Calculated properties

Q: What does DFT (r2SCAN) give for CuMoO4 in C2/c, No. 15?
A: The formation energy is -1.68 eV/atom.
When CuMoO4 (P-1) is measured, the formation enthalpy is -225 kcal/mol (298 K).

Q: What does DFT (r2SCAN) give for AgCu2Al in Pm, No. 6 ([010] axis strained by +2.4%, remaining dimensions unchanged)?
A: The calculated band gap is 0.00 eV.

Q: What does DFT (r2SCAN) give for L12 VRh3 (-1.6% (001) biaxial strain)?
A: The density is 11.27 g/cm³, the mean distance to the nearest neighbour is 2.629 Å, the shortest distance from V to its first shell of neighbours is 2.629 Å, the longest distance from V to its first shell of neighbours is 2.670 Å and the strain normal to the (001) plane is 1.417 %.

Task: estimate the mBEEF result for spinel MgV2O4 in Fd-3m, No. 227 (remark: not the ground state).
Answer: density of states within about 0.4 eV of the Fermi level 0.525 states/eV per atom, spin polarisation near the Fermi level 100 % and largest spin moment on one atom 1.925 μB
Measurements on it find an ordered moment of 0.47 μB (for V, the component along c, at a low temperature, by neutron diffraction, on a single crystal).

Q: What does SevenNet-l3i5 (machine-learned potential) give for Cu4GaGe3 in R3, No. 146 (remark: without LO-TO splitting)?
A: The highest zone-center phonon frequency is 194 cm-1.

Q: What does DFT (r2SCAN) give for CsClF6 in R-3, No. 148?
A: The onset of strong absorption (10 per μm) is 3.571 eV, the reflectance at 589 nm is 10.52 %, the refractive index at 589 nm is 1.960 and the extinction coefficient at 589 nm is 0.000.

Q: What does hybrid DFT (HSE06) give for CaCoS2O8 in C2/m?
A: The largest spin moment on one atom is 2.770 μB.

Q: What does PBEsol+D3 give for Xe in Fm-3m (at 2 GPa)?
A: The mean electron effective mass is 0.31 m_e.

Q: What does DFT (PBEsol) give for NbPt8 in I4/mmm?
A: The volume is 15.1 Å³/atom.

Task: estimate the PET-OMat-S (machine-learned potential) result for CaCu4Sb12 in Im-3, No. 204.
Answer: volume 25.5 Å³/atom

Task: estimate the DFT (PBEsol) result for Sr2Ag2PtO2Se2 in I4/mmm.
Answer: density of states within about 0.2 eV of the Fermi level 0.382 states/eV per atom, shear modulus (Hill average) 29.71 GPa, Young's modulus (Hill average) 79.32 GPa, elastic constant C11 155.9 GPa, elastic constant C12 81.98 GPa and elastic constant C13 56.57 GPa

Q: What does PET-OMAD-S (machine-learned potential) give for Tl2PbSe3 in C2/m, No. 12?
A: The shear modulus (Hill average) is 10.32 GPa, the Young's modulus (Hill average) is 28.81 GPa, the Poisson's ratio (Hill average) is 0.396, the longitudinal speed of sound in a polycrystal is 2.617 km/s, the transverse speed of sound in a polycrystal is 1.087 km/s and the elastic Debye temperature is 122.0 K.